1. TaCaNO2 (space group P4mm): DFT (PBEsol) elastic constant C44 60.32 GPa, Hill-averaged Poisson ratio 0.296, longitudinal sound velocity vl (polycrystalline) 5.472 km s⁻¹, aggregate shear-wave velocity VS 2.946 km s⁻¹, θD^el 416.6 K
2. ordered In0.2Ga0.8P (space group I-4): r2SCAN+rVV10 atomic volume 21.1 A^3/atom
3. Au3Mo (space group P63/mmc): HSEsol+SOC calculated electronic band gap 0.00 eV
4. SnS2 (space group Fd-3m): optPBE-vdW (remark: without LO-TO splitting) maximum zone-center phonon frequency (no LO-TO splitting) 302 cm^-1; vs experiment: SnS2 (P-3m1): highest zone-centre phonon = 339 cm⁻¹ (single crystal, room-temperature far-infrared reflectivity)